DFT results

## Co3FeMn4 in Immm
DFT (r2SCAN) results
average volume per atom: 12.1 Å^3/atom

## Mg4TeSe2S(114) in P-4m2
DFT (r2SCAN) results
specific surface energy: 0.49 J m-2

## SbTe in P-3m1
r2SCAN+rVV10 results
magnetic moment per atom: 0.00 μB per atom

## Cu9Mn3La2As7 in P-6
DFT (r2SCAN) results
calculated density: 7.47 g/cm³
formation energy ΔE_cp relative to the most competing phases: 24 meV per atom
cohesive energy (E_coh): 3.95 eV per atom
total DOS at the Fermi energy: 0.07 per eV per atom

## Ga2Cu2Te3S in C2
r2SCAN+rVV10 results
formation enthalpy: -0.39 eV per atom

## GaTeCl in Pnnm
optB86b-vdW results
average volume per atom: 28.8 Å^3/atom
experimental value: volume = 28.80 Å³/atom (diffraction)

## ZrNb2C3 in P-3m1
DFT (r2SCAN) results
computed energy band gap: 0.00 eV

## RuLuGe(101) in Pnma
DFT (r2SCAN) results
specific surface energy: 1.35 J m-2

## CuCo8Zr3 in R-3m
DFT (r2SCAN) results
calculated density: 8.34 g/cm³
formation energy ΔE_cp relative to the most competing phases: 56 meV per atom
cohesive energy (E_coh): 5.06 eV per atom
total DOS at the Fermi energy: 0.91 per eV per atom

## W2CoYO8 in P-1
r2SCAN+U results
formation enthalpy: -2.47 eV per atom

## Ir2Y2Si in C2/c
the RPA on formation and cohesion (on r2SCAN's orbitals) results
E_coh (RPA): 6.49 eV per atom
formation energy from exact exchange plus RPA correlation (EXX+RPA): -0.99 eV per atom

## Pd3Se in Cmcm
DFT (r2SCAN) results
rigidity modulus: 30 GPa
elastic modulus (E): 81 GPa

## Zr2ZnN in P63/mmc
the RPA on the bulk modulus (on r2SCAN's orbitals) results
random phase approximation (RPA) bulk modulus B: 136 GPa

## orthorhombic Ni3Sb
DFT (PBEsol) results
ω_log: 16.8 meV
product λ⟨ω²⟩ of EPC constant and mean square phonon frequency: 74 meV²

## Co2Mn5(0001) in R-3m
DFT (r2SCAN) results
specific surface energy: 2.10 J m-2

## Mn2CoGe in Imm2
DFT (r2SCAN) results
B_0: 114 GPa

## Ni5Ge in Cmme
DFT (r2SCAN) results
rigidity modulus: 81 GPa
elastic modulus (E): 216 GPa

## Au2Y5(110) in C2/c
DFT (r2SCAN) results
specific surface energy: 1.23 J m-2

## Mg2Si2AsP3 in C2
AFQMC on cohesion (with the RPA's size correction) results
cohesive energy from auxiliary-field quantum Monte Carlo: 3.76 eV per atom
relative correlation contribution to the cohesive energy: 43 %

## Ba2PdAs2O8 in C2/m
r2SCAN+rVV10 results
formation enthalpy: -2.04 eV per atom

## InCd2CuSe4 in I-42m
r2SCAN+rVV10 results
calculated density: 5.69 g/cm³
formation energy ΔE_cp relative to the most competing phases: 8 meV per atom
cohesive energy (E_coh): 3.15 eV per atom

## GdZnSn in P63/mmc
DFT (r2SCAN) results
magnetic moment per atom: 0.00 μB per atom

## Al3CuP2Se2 in P-4m2
AFQMC on cohesion (with the RPA's size correction) results
cohesive energy from auxiliary-field quantum Monte Carlo: 4.11 eV per atom
relative correlation contribution to the cohesive energy: 39 %

## cubic antiperovskite AuCa3N
DFT (r2SCAN) results
average volume per atom: 22.2 Å^3/atom
experimental value: volume = 22.42 Å³/atom (diffraction)